Compound	Symmetry	Case	Theory	Remark	Result	expt.
ZrTaW4N6	P3m1	+1.5% biaxial strain in the (0001) plane	PBEsol	-	mean density of states in a window of roughly ±0.4 eV centred on EF 0.449 states/eV per atom; mean in-plane stress σ∥ (positive = tensile) 9.073 GPa	-
3C-silver	-	-	PBE	-	volume 17.8 A^3/atom	volume 16.87 Å³/atom (diffraction)
CdZnGe2O6	#146	on the lattice of CdZnHf2O6	PBEsol	without LO-TO splitting	highest Γ-point phonon frequency 600 cm⁻¹	-
ordered Cd0.5Hg0.5S	#156	-	HSE06@PBE	-	computed band-gap energy 1.13 eV	-
4H(b)-tantalum diselenide	-	-3.6% biaxial strain in the (0001) plane	PBE+D3(BJ)	-	mean density of states in a window of roughly ±0.4 eV centred on EF 0.497 states/eV per atom; energy relative to the unstrained structure 35.46 meV atom⁻¹; mean in-plane stress σ∥ (positive = tensile) -8.096 GPa	-
CdZnGe4O10	#38	-2.4% biaxial strain in the (001) plane	LDA	doubtful	hole conductivity effective mass (directional harmonic mean) 1.282 m₀	-
CuGaBr4 (copper gallium bromide)	#12	+0.5% uniaxial strain along [010]	PBE+D3(BJ)	-	energy relative to the unstrained structure 0.209 meV atom⁻¹	-
Pt-Cu-Sn compound PtCuSn2	#164	-1% biaxial strain in the (0001) plane	LDA	-	lattice parameter a 4.027 Å; unit-cell edge length c 5.240 Å; mass per unit volume 11.20 g/cm3; mean NN distance 2.636 Å; shortest Sn–X distance (X in the first shell) 2.653 Å; longest center-to-vertex distance in the Sn coordination polyhedron 2.684 Å	-
CaZrSb2 (calcium zirconium antimonide)	#166	-	MACE-MPA-0 (machine-learned potential)	-	B0 51 GPa	-
BaSe3	P-421m	-	r2SCAN	-	volume 28.9 A^3/atom	volume 28.15 Å³/atom (diffraction)
SnGeSi2O8	#6	+2.4% uniaxial strain along [001]	r2SCAN	-	volume 9.3 A^3/atom	-
ordered MoS0.75Te1.25	#8	-	rVV10	-	effective mass of electrons 0.68 m₀	-
InB3N4	P-6m2	-	PBE+D3(BJ)	-	volume 12.1 A^3/atom	-
RuO2	P42/mnm	at 3 GPa	GFN1-xTB (tight binding)	-	volume 10.4 A^3/atom	RuO2 (P42/mnm) at ambient pressure: volume 10.46 Å³/atom (diffraction)
disilicon dinitride oxide	#36	-	PBEsol	-	effective mass of electrons 0.63 m₀	-
Co-Ag-Cu compound Co5Ag6Cu	#156	-3.6% biaxial strain in the (10-10) plane	PBE	doubtful	energy relative to the unstrained structure 26.83 meV atom⁻¹	-
W-Mo compound W6Mo	#69	-0.75% uniaxial strain along [010]	EAM (force field)	-	energy relative to the unstrained structure 1.104 meV atom⁻¹; uniaxial tensile stress (negative in compression) -2.974 GPa	-
TiNiGe (titanium nickel germanide)	#62	+2.4% biaxial strain in the (010) plane, other dimensions held	PET-OMAD-S (machine-learned potential)	-	energy relative to the unstrained structure 16.43 meV atom⁻¹; mean in-plane stress σ∥ (positive = tensile) 7.736 GPa	-
Ta2TiVC4	P2/m	+1% biaxial strain in the (001) plane	LDA (VWN)	-	mean density of states in a window of roughly ±0.2 eV centred on EF 0.410 states/eV per atom	-
HfNb2TiO8 (hafnium niobium titanium oxide)	#35	+3% uniaxial strain along [001], other dimensions held	PBEsol	doubtful	mean density of states in a window of roughly ±0.4 eV centred on EF 0.577 states/eV per atom	-
cubic niobium nitride	-	-	rev-vdW-DF2	doubtful	mean density of states in a window of roughly ±0.2 eV centred on EF 0.460 states/eV per atom	-
ordered Ge0.25Si0.75O2	#5	-	PBEsol	-	volume 13.1 A^3/atom	-
MoReS2Se2	-	sheet	PBE	-	lattice parameter a 3.194 Å; b-axis length 5.650 Å; mean NN distance 2.438 Å; thickness d from the bottommost to the topmost atom 3.473 Å; shortest Mo–X distance (X in the first shell) 2.406 Å; longest center-to-vertex distance in the Mo coordination polyhedron 2.599 Å	-
NaLi2F3 (sodium lithium fluoride)	#139	+2% uniaxial strain along [001], other dimensions held	PBE	doubtful	hole conductivity effective mass (directional harmonic mean) 2.401 m₀	-
Ge2SeTe	R-3m	-	LDA	-	computed lowest direct band-gap energy E_dir 0.272 eV	-
ordered Hg0.5Zn0.5S	#186	+2.25% shear strain between [1-100] and [0001]	r2SCAN	-	hole conductivity effective mass (directional harmonic mean) 0.286 m₀; energy relative to the unstrained structure 0.725 meV atom⁻¹; τ 0.457 GPa	-
CsP4F13	#82	-	PBE+D3(BJ)	-	volume 17.7 A^3/atom	-
Ba2AuSbSe4	#47	-	PBEsol	-	E_form -0.88 eV/atom	-
NiC2N2S2	-	nanosheet	LDA	-	max. atomic spin moment ms 0.956 Bohr magnetons	-
La2LuAl3O9 (lanthanum lutetium aluminum oxide)	#65	at 3 GPa	LAK	-	effective mass of electrons 0.52 m₀	-
Sn3SiGe2	#44	-	GFN1-xTB (tight binding)	-	volume 28.1 A^3/atom	-
ordered Sn0.5Ge0.5Te	#31	-	rev-vdW-DF2	doubtful	mean density of states in a window of roughly ±0.2 eV centred on EF 0.039 states/eV per atom	-